YMo3B7 (Pnma): theory against experiment

Volume. Experiment gives 9.98 Å³/atom (diffraction). Calculations give 9.97 Å³/atom with r2SCAN.